Calculated properties

Formula; Space group; Case; Method; Remark; Result; experiment
tetragonal titanium copper germanide (TiCuGe); P4/nmm, no. 129; -; r2SCAN; -; formation energy -0.48 eV/atom; -
hexagonal SrIn₅ intermetallic; P6/mmm, no. 191; -; rev-vdW-DF2; -; formation energy -0.24 eV/atom; -
tetragonal beryllium silver tin telluride (BeAg₂SnTe₄); I-4, no. 82; -; r2SCAN+SOC; -; calculated band gap 0.51 eV; -
AlRhNiZn; Imm2; -; AM05; -; N(E) within ~0.4 eV of E_F 0.413 states/eV per atom; -
monoclinic Mo₂SSe₂Te; Pm, no. 6; (001) plane strained biaxially by +2%, remaining dimensions unchanged; SevenNet-l3i5+D3(BJ) (machine-learned potential); -; lowest q = 0 optical phonon frequency ν_opt (minus sign if imaginary) 78.19 cm⁻¹; -
Ag2MgGeTe4; I-42m; on the lattice of K2MgGeTe4; TM; -; calculated band gap 0.00 eV; -
trigonal strontium calcium telluride (Sr₂CaTe₃); P-3m1, no. 164; -; r2SCAN; -; Debye temperature from elastic constants 225.8 K; -
monoclinic BiSb₃S₆; Cm, no. 8; -; rVV10; -; "mass density 4.813 g/cc; average nearest-neighbour interatomic distance 2.663 angstrom; cell length a 20.12 angstrom; lattice parameter b 3.975 angstrom; length of lattice vector c 7.055 angstrom; conventional unit-cell parameter β 110.4 deg"; -
orthorhombic Ga₂InBP₃Sb; Amm2, no. 38; -; PBEsol; -; formation energy -0.13 eV/atom; -
tetragonal Ca₂PtIn intermetallic; P4/mmm, no. 123; -; HSE06; doubtful: it relaxed to a cell whose proportions differ from the given one's by over 8%; Debye temperature from elastic constants 205.7 K; -
monoclinic SnAgAuBaGe; C2, no. 5; -; optPBE-vdW; -; calculated band gap 0.00 eV; -
Ga2AsP; P-4m2; 4 + 4 superlattice; r2SCAN; -; "lattice thermal conductivity (κ_xx + κ_yy + κ_zz)/3 at 300 K 31.93 W/(m K); phonon thermal conductivity perpendicular to the c-axis at 300 K 35.85 W/(m K); κ_ph ∥ c at 300 K 24.09 W/(m K); Tr(κ_L)/3 at 300 K with zero isotopic mass variance 32.86 W/(m K)"; GaP0.5As0.5 (alloy, F-43m): thermal conductivity 0.14 W/(cm K) (polycrystal, 273 K, Te-, Se- or Si-doped, n = 2-4e18 cm-3)
rhombohedral potassium gold hydride (KAuH₂); R-3m, no. 166; -; HSE06; -; mean atomic volume 22.7 Å³/atom; -
rhombohedral titanium nitride bromide; R-3m, no. 166; [11-20] axis strained uniaxially by -2%; vdW-DF-cx; -; calculated smallest valence-to-conduction band gap at the same k-point 1.104 eV; -
orthorhombic dimolybdenum nitride; Pmmn, no. 59; -; SevenNet-0 (machine-learned potential); -; formation energy -0.36 eV/atom; Mo2N (phase not stated): formation enthalpy -19.5 kcal/mol (298.15 K, combustion calorimetry)
Zr2PdSi2; Immm; -; HSE06; -; formation energy -1.06 eV/atom; -
rhombohedral Cd₆HgSeTe₆; R3m, no. 160; -; HSE06; -; mean atomic volume 34.5 Å³/atom; -
tetragonal potassium calcium cadmium antimonide (K₂CaCdSb₂); P-4m2, no. 115; -; PBEsol; -; formation energy -0.63 eV/atom; -
V2AuCu; P4/mmm; -; MACE-MPA-0 (machine-learned potential); -; formation energy 0.12 eV/atom; -
monoclinic sodium strontium lanthanum selenide (NaSr₂LaSe₄); P2/m, no. 10; in the unit cell of NaSr₂LaS₄; r2SCAN; without LO-TO splitting; top zone-centre optical mode 210 cm⁻¹; -
orthorhombic La₄Pt₂Cu₅Ag intermetallic; Fmm2, no. 42; -; HSE06; -; N(E) within ~0.4 eV of E_F 0.533 states/eV per atom; -
IrCoGeSi; Pmn21; -; PBEsol; -; bulk modulus 196 GPa; -
quaternary Heusler MnCoNiSn; F-43m; -; r2SCAN; -; net magnetic moment μ 1.49 μB/atom; saturation moment per atom 1.2 μB (5 K, magnetisation isotherm to 50 kOe)
rhombohedral Hg₃MgS₂Se₂; R3m, no. 160; -; r2SCAN; -; "mass density 6.543 g/cc; average nearest-neighbour interatomic distance 2.578 angstrom; cell length a 4.236 angstrom; length of lattice vector c 41.56 angstrom; average nearest-neighbor distance at the 4-coordinate Hg site 2.618 angstrom"; -
tetragonal magnesium silver gallium telluride (Mg₂AgGaTe₄); I-42m, no. 121; -; LDA; -; calculated smallest valence-to-conduction band gap at the same k-point 1.187 eV; -
cubic PdSn₂ intermetallic; Fm-3m, no. 225; -; r2SCAN-L; -; "N(E) within ~0.2 eV of E_F 0.402 states/eV per atom; average electron speed at the Fermi level 9.566 10⁵ m/s"; -
trigonal SnMoSSe₃; P3m1, no. 156; -; PBEsol+DMFT; -; "largest persistent d-electron local moment in the paramagnet 0.045 μB; max. instantaneous d moment 1.805 μB; quasiparticle mass enhancement factor m*/m_b 1.018"; -
monoclinic silver tantalate; C2/m, no. 12; under biaxial strain of +0.8% in the (010) plane; HSE06; -; calculated smallest valence-to-conduction band gap at the same k-point 3.252 eV; -
rhombohedral scandium gallium aluminum nitride (Sc₂GaAl₂N₅); R3m, no. 160; -; PBEsol; -; m_e* 0.42 m0; -
tetragonal molybdenum cobalt phosphide (Mo₄CoP); I422, no. 97; in the unit cell of Ta₄CoP; PBEsol+DMFT; -; "largest persistent d-electron local moment in the paramagnet 0.278 μB; max. instantaneous d moment 1.806 μB; quasiparticle mass enhancement factor m*/m_b 1.250"; -
hexagonal ScPdGa intermetallic; P-6m2, no. 187; -; HSE06; without LO-TO splitting; top zone-centre optical mode 228 cm⁻¹; -
tetragonal Ru₂FePd₅ intermetallic; I4/mmm, no. 139; -; HSE06; "not the ground state; doubtful"; "single-crystal elastic constant C44 100.7 GPa; Poisson's ratio (Hill) 0.328; polycrystalline longitudinal elastic wave velocity v_l 4.833 km/s; polycrystalline shear wave velocity 2.447 km/s; Debye temperature from elastic constants 333.7 K"; -